DFT results

crystal & space group & system & theory & result & lab value \\
\hline
LaO$_{3}$Sc & P$\bar{6}$m2 & - & SOGGA & volume per atom 18 Å3/atom & LaO3Sc (Pnma): volume 13.31 Å³/atom (diffraction) \\
O$_{2}$Ti-II & - & shear strain of +5.4% between the [001] and [100] directions & rigid-ion Morse (force field) & strain energy E$_{s}$ 12.62 meV atom⁻¹; shear stress component 7.187 GPa & - \\
ordered Sn$_{0.8}$Ge$_{0.2}$Te & R$\bar{3}$m & - & DFT (r2SCAN) & lowest q = 0 optical phonon frequency ν$_{opt}$ (minus sign if imaginary) -67.61 cm-1 & - \\
Ni$_{6}$TaV & Cmmm & - & hybrid DFT (HSE06) & lowest q = 0 optical phonon frequency ν$_{opt}$ (minus sign if imaginary) 116.6 cm-1 & - \\